{"compound": "BaSc2HfO6", "space_group": "R32", "method": "PBE", "electron effective mass [m_0]": 0.50}
{"compound": "ScIn2GaO6", "space_group": "R3", "system": "(0001) plane strained biaxially by +2%", "method": "PBE", "electron effective mass [m_0]": 0.25}
{"compound": "PbSnSSe", "space_group": "Pm", "method": "LDA", "electron effective mass [m_0]": 0.16}
{"compound": "LaPbAlTiO6", "space_group": "P42/mmc", "system": "(001) plane strained biaxially by -1%", "method": "mBJ", "remark": "doubtful: the result may have an error that comes from the set-up or the analysis", "electron effective mass [m_0]": 1.81}
{"compound": "W2Mo2SSe7", "space_group": "Pm", "system": "(001) plane strained biaxially by +4.5%", "method": "LDA", "electron effective mass [m_0]": 0.52}
{"compound": "Li4H4SeSO10", "space_group": "P1", "method": "PBEsol", "electron effective mass [m_0]": 1.11}
{"compound": "4H-elemental silicon", "space_group": "P63/mmc", "method": "PBE", "electron effective mass [m_0]": 0.33, "experiment": "Si (Fd-3m): electron mass = 0.26 mₑ (a conductivity mass)"}
{"compound": "MgCdGeSiO6", "space_group": "R3", "system": "(0001) plane strained biaxially by +1.5%", "method": "PBEsol", "electron effective mass [m_0]": 0.29}
{"compound": "Bi2FeAlO6", "space_group": "R3", "system": "+3% [0001] uniaxial strain", "method": "PW91", "remark": "doubtful", "electron effective mass [m_0]": 9.10}
{"compound": "BaPbSn2O6", "space_group": "I4mm", "system": "with the lattice vectors of BaPbTi2O6", "method": "LDA+U", "electron effective mass [m_0]": 0.25}
{"compound": "Ba3SnTi2O9", "space_group": "P4/mmm", "method": "PBEsol", "electron effective mass [m_0]": 0.62}
{"compound": "K2CdHgCl6", "space_group": "P4/mmm", "method": "PBE", "electron effective mass [m_0]": 0.21}
{"compound": "cristobalite-type BPO4", "space_group": "I-4", "method": "PBEsol", "electron effective mass [m_0]": 0.58}
{"compound": "Mg2Zn2S3Se", "space_group": "Amm2", "system": "-2% biaxial strain in the (100) plane", "method": "optB88-vdW", "electron effective mass [m_0]": 0.19}
{"compound": "vacancy-ordered double perovskite rubidium hexabromostannate(IV)", "space_group": "Fm-3m", "system": "(001) plane strained biaxially by -2.25%", "method": "PBEsol", "electron effective mass [m_0]": 0.28}
{"compound": "CuTaS3", "space_group": "Pnma", "system": "(001) plane strained biaxially by -1.2%", "method": "PW91", "remark": "doubtful: the gap is so narrow that the bands may be inverted", "electron effective mass [m_0]": 0.71}
{"compound": "Zn5S3Se2", "space_group": "R3m", "method": "PBEsol", "electron effective mass [m_0]": 0.14}
{"compound": "Y3Sc2InN6", "space_group": "P3m1", "method": "WC", "electron effective mass [m_0]": 0.30}
{"compound": "GeSi2O6", "space_group": "C2", "system": "+2.4% uniaxial strain along [100], other dimensions held", "method": "LDA", "electron effective mass [m_0]": 0.61}
{"compound": "NaAg3I4", "space_group": "P-43m", "system": "(001) plane strained biaxially by +1.5%", "method": "PBEsol", "electron effective mass [m_0]": 0.21}
{"compound": "Sc2HfO5", "space_group": "Cmc21", "method": "PBEsol", "electron effective mass [m_0]": 1.69}
{"compound": "Al5BAs6", "space_group": "P3m1", "method": "r²SCAN", "electron effective mass [m_0]": 0.12}
{"compound": "monoclinic strontium zinc tungstate", "system": "+0.75% [010] uniaxial strain", "method": "optB88-vdW", "remark": "doubtful", "electron effective mass [m_0]": 1.96}
{"compound": "SnGeO3", "space_group": "C2/m", "system": "(001) plane strained biaxially by -1.5%", "method": "vdW-DF-cx", "remark": "doubtful", "electron effective mass [m_0]": 0.45}
{"compound": "Bi3Sb3Se2STe6", "system": "2D sheet, uniaxially strained in-plane by +4.5%, normal to a shortest lattice vector", "method": "PBE", "electron effective mass [m_0]": 0.11}
{"compound": "zirconium oxide", "space_group": "Pbcn", "method": "PW91", "electron effective mass [m_0]": 1.45}
{"compound": "HfGeSiO6", "space_group": "P2", "method": "PBE", "electron effective mass [m_0]": 0.72}
{"compound": "Sr2WTeO8", "space_group": "I-4", "method": "PBEsol", "electron effective mass [m_0]": 0.97}
{"compound": "HfSiC2", "space_group": "P63mc", "system": "+1.6% biaxial strain in the (0001) plane, other dimensions held", "method": "mBJ", "remark": "doubtful: the k-points may have missed a band edge, or a crossing of bands", "electron effective mass [m_0]": 0.72}
{"compound": "In2Ga4Se3S3", "system": "sheet, +6% uniaxial strain along a shortest lattice vector", "method": "PBE", "electron effective mass [m_0]": 0.20}
{"compound": "WMo3S4Se4", "space_group": "Pm", "system": "+2% biaxial strain in the (001) plane, other dimensions held", "method": "PBE", "electron effective mass [m_0]": 0.62}
{"compound": "MgLa2O4", "space_group": "I4/mmm", "system": "-0.8% biaxial strain in the (001) plane", "method": "PBE", "electron effective mass [m_0]": 0.61}